Calculated properties

With GFN1-xTB (tight binding), we obtain for zinc-blende InAs (F-43m) a frequency of the highest optical mode at Γ in the computed cell of 226.5 cm-1. Calculations on PdAu (R-3m) (under +0.8% of biaxial strain in the (0001) plane ({111} on the underlying cubic axes)) with r2SCAN yield an electronic density of states near the Fermi level (within about 0.4 eV) of 0.589 states/eV per atom. With PBE, we obtain for Sr incorporated on the Ba sublattice in Cr2BaAs2 (I4/mmm, #139) (1 in every 5 substituted) a cell parameter a of 3.958 Å, a c-axis lattice parameter of 13.63 Å, an average nearest-neighbor distance at the 8-coordinate dopant site of 3.360 Å and a volumetric strain based on volume per atom of -1.180 %. Calculations on CrKCs2F6 (Fm-3m, #225) with PBEsol yield a formation energy from the elements of -2.85 eV atom⁻¹. Calculations on a sheet of SnSSe (P21/m) (1 layer) with LDA yield a valence band maximum below the vacuum level of 6.34 eV. With PBE, we obtain for a neutral vacant Zn site (next to 2 Ti, 2 V and 8 Zn) in Zn6VTi (P4/mmm, #123) (32 atoms per supercell) (remark: doubtful) a mean radial displacement of the defect's first coordination shell (positive outward) of -0.021 Å and a max. displacement of host atoms of 0.060 Å. Calculations on MgCdS2 (P3m1) with PBEsol yield a computed lowest direct band-gap energy E_dir of 1.900 eV. Calculations on Pb4TeS3 (Pm-3m) with B3PW91 yield a computed band gap Eg of 1.21 eV. With PBEsol, we obtain for PbK2PCl(100) (Cmmm, #65) (thickness t = 6.5 Å) a vacuum work function of 2.59 eV. Calculations on NaTi2O4 (Fd-3m) with AM05 yield a V/N of 11.5 Å^3/atom. In the lab, NaTi2O4 (Pnma) shows a volume of 10.51 Å³/atom (diffraction). With PBE, we obtain for P incorporated on the Te sublattice in a sheet of PtTe2 (platinum ditelluride) (4.17% P doping) a computed electronic gap between occupied and empty levels of 0.116 eV. With PBEsol, we obtain for SnCdRh2 (Fm-3m, #225) a cell parameter a of 6.366 Å, a crystal density of 11.25 g/cc, a mean nearest-neighbor separation of 2.757 Å and a shortest interatomic contact of 2.757 Å. With PBEsol, we obtain for ZnCd5O6 (P-3m1, #164) a cell parameter a of 3.268 Å and a c-axis lattice parameter of 16.13 Å. With PBE+D3(BJ), we obtain for a neutral vacant Sb site in tetradymite-type Sb2SeTe2 (R-3m, #166) (35-atom simulation cell, with respect to the elemental phases) a defect formation energy of 1.91 eV. Calculations on ordered Al0.5In0.5P (Cm, #8) with PBE+D3 (remark: doubtful: it includes the strain energy of another functional's geometry) yield a mixing energy relative to InP and AlP in the P63mc structure of 0.362 meV per atom. With PBE, we obtain for WHfN2(11-20) (P-6m2, #187) (thickness t = 4.4 Å) a surface energy per unit area of 2.47 J/m^2.